| crystal | space group | system | theory | V/N [Å3/atom] | expt. |
|---|---|---|---|---|---|
| Fe₂CoNiB₄ | Pm, no. 6 | -1.5% biaxial strain in the (100) plane | MACE-MPA-0 (machine-learned potential) | 7.7 | - |
| LaCu₂ | P6/mmm, no. 191 | -0.5% biaxial strain in the (11-20) plane | PET-OMat-S (machine-learned potential) | 20.6 | unstrained LaCu2 (P6/mmm): volume 20.76 Å³/atom (diffraction) |
| Ca₂Mn₂N | P4/mmm, no. 123 | +1% biaxial strain in the (001) plane | DFT (PBE) | 19.5 | - |
| Cu₃Mn₂Sb₄ | P6₃/mmc, no. 194 | - | DFT (PBE) | 18.5 | - |
| cubic CsPbBr₃ | - | +2% biaxial strain in the (111) plane | DFT (PBE) | 43.9 | unstrained CsPbBr3 (Pm-3m): volume 40.45 Å³/atom (diffraction) |
| CoRuGeSi | P4mm | -3% biaxial strain in the (110) plane | DFT (r2SCAN) | 12.3 | - |
| Fe2CoPd | P4/mmm | - | EAM (force field) | 12.4 | - |
| HfZrN2 | P-6m2 | -3.6% biaxial strain in the (0001) plane | PET-MAD-S 1.6 (machine-learned potential) | 11.1 | - |
| YSc | P6̄m2, no. 187 | +1.2% biaxial strain in the (0001) plane | DFT (PBE) | 29.2 | - |
| Pb₂SeTe | Pm, no. 6 | -1.5% biaxial strain in the (010) plane | DFT (r2SCAN) | 31.7 | - |
| Pt3Se4Te2 | P3m1 | - | rev-vdW-DF2 | 21.9 | - |
| Zr₃MoTi₄Si₈ | Pmm2, no. 25 | - | DFT (PBE) | 16.2 | - |